| crystal | space group | lab value | method | volume [Å3/atom] |
|---|---|---|---|---|
| La2CCl2 | R-3m | - | r2SCAN+rVV10 | 26.0 |
| hexagonal CoTe | #194 | - | r2SCAN | 18.7 |
| orthorhombic Na2CoSe2 | #72 | - | r2SCAN | 22.9 |
| Ba2Sr2NiO5 | R-3m | - | r2SCAN+U | 16.6 |
| monoclinic LaYSi2O7 | #5 | - | r2SCAN | 13.7 |
| Mg3Ni5Ga2H3 | Amm2 | - | r2SCAN | 10.7 |
| LiDyS2 | R-3m | - | vdW-DF3-opt2 | 19.8 |
| trigonal NaReSiO6 | #149 | - | r2SCAN | 11.7 |
| orthorhombic Cs2HgSe2 | #55 | volume 39.83 Å³/atom (100 K, diffraction) | r2SCAN+rVV10 | 40.0 |
| delafossite AgFeO2 | #166 | volume 12.39 Å³/atom (diffraction) | r2SCAN+U+rVV10 | 12.3 |
| Os3As2P4 | Pmn21 | - | r2SCAN | 15.5 |
| tetragonal Y2ZrO4Te | #123 | - | r2SCAN | 15.8 |
| tetragonal Tl3Bi2O4Br3 | #123 | - | r2SCANh | 21.9 |
| tetragonal KMgNbOF5 | #99 | - | r2SCAN | 15.0 |
| orthorhombic CsSrCl3 | #62 | - | PBE | 36.1 |
| hexagonal Be3Ti2N4 | #194 | - | r2SCAN | 8.0 |
| hexagonal Cs2S | #194 | Cs2S (Pnma): volume 39.93 Å³/atom (diffraction) | r2SCAN+rVV10 | 36.9 |
| orthorhombic NaCu3S2 | #67 | - | HSE06 | 16.7 |
| hexagonal SrLaNi2As2 | #194 | - | r2SCAN | 21.1 |
| monoclinic NaLiNi2O4 | #12 | - | r2SCAN+U | 9.1 |
| tetragonal PbS2 | #140 | - | r2SCAN+rVV10 | 23.4 |
| tetragonal Lu2MgGa2 | #127 | - | r2SCAN | 21.6 |
| monoclinic GaAlGe2Te2 | #11 | - | r2SCAN | 28.9 |
| monoclinic RbBSe3 | #14 | volume 26.77 Å³/atom (diffraction) | r2SCAN+rVV10 | 26.4 |
| BaCN2 | R-3m | - | PBE | 20.7 |
| Tl2CeCl6 | Fm-3m | - | r2SCAN | 30.3 |
| monoclinic LiMnGeF7 | #5 | - | r2SCAN+rVV10 | 12.0 |
| Cs6SnI2 | Fm-3m | - | PBE | 73.7 |
| LuNiBi | P63mc | - | r2SCAN | 20.9 |
| rhombohedral Nb2VC2 | #166 | - | r2SCAN | 12.0 |
| SnH4 | I4/mmm | - | rev-vdW-DF2 | 11.6 |
| Ba2MgF6 | P-3m1 | - | r2SCAN0 | 14.1 |